First-principles data

compound & space group & case & method & remark & result & observed \\
\hline
HfZrTi2S8 & P3m1 & -2% uniaxial strain along [11-20] & rVV10 & - & energy relative to the unstrained cell 3.517 meV/atom; uniaxial stress, positive in tension -2.696 GPa & - \\
Au$_{8}$SnSi & P$\bar{4}$2m & - & DFT-LDA & - & volume 18.7 Å³/atom & - \\
cubic perovskite SrFeO3 & Pm-3m & - & SOGGA & - & density of states within about 0.2 eV of the Fermi level 0.223 states/eV per atom; spin polarisation near the Fermi level -29.80 %; largest spin moment on one atom 2.783 μB & ordered moment = 2.7 μB (cubic perovskite, for Fe, spiral order, near-stoichiometric oxygen) \\
Mg$_{3}$Zn$_{2}$O$_{5}$ & R$\bar{3}$m & -1.6% equibiaxial strain in (0001) & DFT (PBEsol) & without LO-TO splitting & highest zone-center phonon frequency 666 cm-1 & - \\
ZrMo$_{2}$C & P6$_{3}$/mmc & - & HSE12s+SOC & - & volume 14.7 Å³/atom & - \\
zinc-blende CdSe & F-43m & +1.5% uniaxial strain along [110] & SevenNet-l3i5 (machine-learned potential) & - & volume 30.1 Å³/atom & unstrained CdSe (P63mc): volume = 28.05 Å³/atom (diffraction) \\
KNaGe2H6 & Pm & - & DFT (PBEsol) & - & static dielectric constant 11.1 & - \\
MgCu$_{2}$GeTe$_{4}$ & I$\bar{4}$2m & - & DFT (PBEsol) & - & volume 27.8 Å³/atom & - \\